Calculated properties

| Compound | Space group | Case | experimental value | Theory | Remark | Volume [Å³ per atom] |
|---|---|---|---|---|---|---|
| ordered BaSn$_{0.25}$Ge$_{0.75}$O$_{3}$ | P1, No. 1 | (001) plane strained biaxially by -2% | - | HSE06 | - | 17.1 |
| manganese iridium oxide (Mn$_{2}$IrO$_{4}$) | Imma, No. 74 | Imma atomic arrangement with 62% mixed pairs | - | MACE-MPA-0 (machine-learned potential) | not the ground state; doubtful: it relaxed to a cell whose proportions differ from the given one's by over 8% | 12.0 |
| hcp ruthenium metal | P6$_{3}$/mmc, No. 194 | (0001) plane strained biaxially by +1.6% | unstrained Ru (P63/mmc): volume 13.55 Å³/atom (diffraction) | r2SCAN | - | 13.9 |
| MgAu$_{2}$SiTe$_{4}$ | I$\bar{4}$2m, No. 121 | - | - | PET-OMat-S+D3(BJ) (machine-learned potential) | - | 30.0 |
| CrCo$_{8}$ intermetallic | I4/mmm, No. 139 | - | - | r2SCAN | - | 11.2 |
| Ru3Ir2Ni2 | R-3m | +2% biaxial strain in the (10-10) plane | - | PBEsol | - | 13.2 |
| lanthanum | I4/mmm, No. 139 | - | La (Fm-3m): volume 37.30 Å³/atom (diffraction) | HSE06 | - | 38.8 |
| Ca3Ga4Si2 | C2/m | - | - | r2SCAN | - | 22.2 |
| LaNi | Cmcm | +1% biaxial strain in the (001) plane | - | CHGNet 0.3.0 (machine-learned potential) | - | 23.1 |
| Hf$_{2}$ZrS$_{5}$Se | P3m1, No. 156 | - | - | r2SCAN+D3(BJ) | - | 22.8 |
| MnSn$_{6}$ intermetallic | Cmcm, No. 63 | at a pressure of 2 GPa | - | SevenNet-l3i5 (machine-learned potential) | - | 24.3 |
| Ca$_{2}$Au$_{5}$Al$_{2}$ intermetallic | P4/mmm, No. 123 | (100) plane strained biaxially by +0.5% | - | SevenNet-l3i5 (machine-learned potential) | - | 21.2 |
| tungsten chromium oxide (W$_{3}$CrO$_{12}$) | Cm, No. 8 | at a pressure of 10 GPa | - | PET-OMat-S (machine-learned potential) | - | 13.4 |
| MgSc3N | Cmmm | - | - | MACE-MPA-0 (machine-learned potential) | - | 18.7 |
| RuCo$_{2}$PtRh$_{2}$Al$_{6}$ | Pmm2, No. 25 | - | - | HSE06 | - | 12.6 |
| BaCu2P2 | P4/nmm | - | - | MACE-MPA-0 (machine-learned potential) | - | 18.6 |
| MnSnGe | I4mm | - | - | PBEsol | - | 17.2 |
| HfNb$_{6}$C$_{2}$N$_{5}$ | Imm2, No. 44 | - | - | PBEsol | - | 10.8 |
| Ga$_{3}$AsTe$_{3}$ | R3m, No. 160 | - | - | r2SCAN | doubtful: it relaxed to a cell whose proportions differ from the given one's by over 8% | 31.7 |
| ordered W$_{0.5}$Mo$_{0.5}$CrC | Pm, No. 6 | - | - | SevenNet-l3i5 (machine-learned potential) | - | 11.4 |
| V2CoNiSi2 | P-4m2 | +0.5% biaxial strain in the (001) plane | - | MACE-MPA-0 (machine-learned potential) | - | 13.7 |
| zircon-type ytterbium arsenate | - | uniaxial [001] strain of -1.5% | unstrained YbAsO4 (I41/amd): volume 12.64 Å³/atom (293 K, diffraction) | r2SCAN | - | 12.5 |
| NbW$_{2}$Re$_{4}$ intermetallic | I4mm, No. 107 | - | - | r2SCAN | - | 15.6 |
| tetragonal TaRu | - | (100) plane strained biaxially by +1% | unstrained TaRu (P4/mmm): volume 15.96 Å³/atom (diffraction) | PBEsol | - | 15.7 |
| C18H16N4O2 | P-1 | at 2 GPa | C18H16N4O2 (P-1) at ambient pressure: volume 9.43 Å³/atom (293 K, diffraction) | HSE06+D3(BJ) | - | 8.0 |
| silver sodium indium telluride (AgNaIn$_{2}$Te$_{4}$) | I$\bar{4}$2m, No. 121 | - | - | PBEsol | - | 35.1 |
| ordered Sc$_{0.25}$Ga$_{0.75}$N | P$\bar{4}$3m, No. 215 | - | - | CHGNet 0.3.0+D3(BJ) (machine-learned potential) | - | 12.2 |
| Co$_{4}$Pt$_{5}$Zn intermetallic | P4/mmm, No. 123 | - | - | PET-OMat-S (machine-learned potential) | - | 13.7 |
| tin lead selenide (SnPb$_{4}$Se$_{5}$) | R$\bar{3}$m, No. 166 | uniaxial [1$\bar{1}$00] strain of +2.4% | - | PBEsol | - | 28.2 |
| CuGaO2 | Pna21 | - | volume 11.90 Å³/atom (293 K, diffraction) | r2SCAN | - | 11.8 |
| Bi2AlS4Cl | C2/m | - | - | r2SCAN | - | 23.5 |
| SrAu4Bi4 | I4/m | - | - | PET-MAD-S 1.6 (machine-learned potential) | - | 27.5 |